Calculated properties

1. CuCoRu2 (No. 47), ε_biax = +3% in the (001) plane: DFT-PBEsol (remark: doubtful) longest Co–neighbour distance in the first coordination sphere 2.642 Å, perpendicular strain ε⊥ along the (001) normal -3.011 %
2. ordered TiCoGe0.5Si0.5 (No. 31): DFT-PBE density 6.466 g/cm3, mean nearest-neighbor separation 2.409 Å, unit-cell parameter a 3.752 Å, b-axis length 6.182 Å, length of lattice vector c 6.959 Å, mean bond length between the Co site and its 12 nearest neighbours 2.646 Å
3. rock-salt TaC, uniaxial strain ∥ [111]: +1.5%, transverse dimensions constant: LAK (remark: doubtful: it includes the strain energy of another functional's geometry) ΔE vs. the undeformed cell -7.663 meV atom⁻¹
4. ordered HgS0.5Se0.5 (No. 156): PET-OMat-S (machine-learned potential) formation energy -0.15 eV atom⁻¹
5. Cu2ZnGeTe4 (I-42m), +1% biaxial strain in the (001) plane: DFT-r2SCAN V/N 27.4 Å^3/atom
6. PdN6H12O4 (No. 12): r²SCAN+rVV10 (remark: doubtful: two programs disagree under rev-vdW-DF2) V/N 8.5 Å^3/atom
7. ordered Sn0.125Ge0.125Si0.75 (No. 111): HSE06@PBE calculated minimum direct band gap 0.664 eV
8. NbVS4, 2D sheet, -2% uniaxial strain along the shortest lattice vector: MACE-MPA-0 (machine-learned potential) ΔE vs. the undeformed cell 3.861 meV atom⁻¹, in-plane uniaxial stress (+ tensile, − compressive) -2.043 N/m
9. ordered ReS1.25Se0.75 (No. 6), ε_biax = -1.5% in the (001) plane: optB88-vdW mean density of states in a window of roughly ±0.4 eV centred on EF 0.276 states/eV per atom
10. AsSbSeTe2, sheet, +1.5% biaxial strain in its plane: DFT-PBE IP 5.06 eV
11. Li2Pr2Cr3O10 (C2/m): PBE+U unit-cell parameter a 5.448 Å, b-axis length 25.44 Å, length of lattice vector c 3.855 Å, cell angle beta (conventional cell) 134.9 degrees
12. RbScTi2O6 (I-42m), at 2.5 GPa: DFT-PBEsol hole effective mass (harmonic mean over directions) 1.060 mₑ
13. HgPbSTe (R3m), at 2 GPa: r²SCAN+D3(BJ) calculated band-gap energy 0.34 eV
14. PdSe (No. 84): DFT-PBE V/N 20.5 Å^3/atom; vs observed: PdSe (P42/mbc): volume 19.50 Å³/atom (153 K, diffraction)
15. ScBi2SbSe2Te4, 2D sheet, biaxial in-plane strain ε = +1.5%: MACE-MPA-0 (machine-learned potential) ΔE vs. the undeformed cell 2.944 meV atom⁻¹, mean normal membrane stress (tension positive) 0.968 N/m
16. TaZrC2 (No. 25), ε_biax = -2.25% in the (001) plane: DFT-PBEsol unit-cell parameter a 3.145 Å, b-axis length 4.435 Å, length of lattice vector c 9.800 Å, density 10.80 g/cm3, mean nearest-neighbor separation 2.218 Å, shortest bond length from C to its first coordination sphere 2.218 Å
17. ordered Ge0.25Sn0.75O (No. 99): r²SCAN+rVV10 unit-cell parameter a 3.736 Å, length of lattice vector c 9.330 Å, density 6.284 g/cm3, mean nearest-neighbor separation 2.163 Å
18. Co2PdSi6 (No. 164): SevenNet-0 (machine-learned potential) bulk elastic modulus 160 GPa
19. In2CuAu6Pd (No. 156): DFT-r2SCAN (remark: doubtful: it includes the strain energy of another functional's geometry) formation energy -0.07 eV atom⁻¹
20. Mn4TbLu (No. 216): SevenNet-0 (machine-learned potential) min. optical phonon freq. at Γ (imag. as negative) 51.47 1/cm
21. Mo3TiN2 (No. 44), ε_biax = +2% in the (001) plane: DFT-PBE unit-cell parameter a 4.330 Å, b-axis length 4.348 Å, length of lattice vector c 7.859 Å, density 8.164 g/cm3, mean nearest-neighbor separation 2.069 Å, shortest bond length from Mo to its first coordination sphere 2.071 Å
22. Ti2ScKO6 (No. 123): DFT-PBE hole effective mass (harmonic mean over directions) 1.438 mₑ
23. MgSnO2 (Imma), -1.2% uniaxial strain along [010]: HSE06@PBE calculated minimum direct band gap 2.459 eV
24. Li2RhAl (F-43m), +3.6% uniaxial strain along [110]: DFT-r2SCAN calculated band-gap energy 0.00 eV
25. Si3C5, 2D sheet: DFT-PBEsol (remark: doubtful) electron affinity (EA) 4.36 eV
26. Pt2CoFeB4 (No. 6): DFT-r2SCAN (remark: doubtful: it includes the strain energy of another functional's geometry) formation energy -0.08 eV atom⁻¹
27. ordered Cd0.125Zn0.875S0.75Te0.25 (No. 156): PET-OMAD-S (machine-learned potential) (remark: without LO-TO splitting) highest Γ-point phonon frequency 334 1/cm
28. CdCl2, 2D sheet: PET-OMAD-S (machine-learned potential) average in-plane Young's modulus of the sheet 26.90 N/m
29. Ga2BeO4 (No. 11), ε_biax = +3.6% in the (001) plane: HSE06@PBE calculated minimum direct band gap 4.164 eV
30. CrNbWN3 (No. 155): DFT-PBEsol V/N 9.7 Å^3/atom
31. FeCoNa2F6 (No. 12): HSE03 maximum local spin moment 3.456 μ_B
32. SnCO4 (No. 5), P = 7.5 GPa: DFT-HSE06 calculated minimum direct band gap 2.873 eV